DFT results

Formula & Symmetry & Case & Method & Maximum atom-resolved spin moment [μB] & lab value \\
\hline
A15 V3Ga & Pm-3n & gallium-site zinc, 1 in 8 & PBE & 0.000 & - \\
NaCuO & I4/mmm & neutral sodium monovacancy, 36-atom cell & PBE & 0.063 & - \\
HfVO4 & Pmn21 & - & PBEsol+U & 1.076 & - \\
rhombohedral CrCl3 & - & - & vdW-DF-cx & 2.946 & ordered moment = 2.86 μB (single crystal, for Cr, 5.5 K, single-crystal neutron diffraction) \\
calcite-type FeBO3 & R-3c & - & PBE & 3.753 & ordered moment = 4.7 μB (for Fe, 77 K) \\
CdCl2-type NiCl2 & R-3m & sheet, 3 layers & PBE+D2 & 1.470 & - \\
CrSiTe3 & R-3 & tellurium-site iodine, 1 in 18 & rev-vdW-DF2+U & 3.751 & - \\
(001)-oriented EuTe surface & Fm-3m & 15.9 Å film & PBEsol & 6.629 & - \\
WSeTe & - & Sb substituting for W in a sheet, 1 in 12 & r2SCAN+D3(BJ)-ATM & 0.102 & - \\
CdCl2-type CoCl2 & R-3m & sheet, 2 layers & LDA & 2.418 & - \\
(11-20)-oriented AgCrS2 surface & R3m & 3.5 Å film & vdW-DF-cx & 3.001 & - \\
KFeSe2 & C2/c & - & PBEsol & 2.624 & ordered moment = 3 μB (for Fe, moment perpendicular to chain) \\
galaxite (MnAl2O4) & - & - & LAK & 4.437 & ordered moment = 3.58 μB (spinel, for Mn, 4.2 K, tetrahedral site, inversion 0.042, not corrected for inversion, neutron diffraction) \\
GeSi2 & Cm & neutral silicon monovacancy (site 8 of 8), 36-atom cell & HSE06 & 0.000 & - \\
stannite-type Cu2FeSnSe4 & - & neutral carbon at an interstitial site, 32-atom cell & HSE06 & 3.439 & - \\
Ni2Ag3 & - & (100)-oriented slab, about 8 Å thick, with Cu for the outermost Ag & PBE & 0.217 & - \\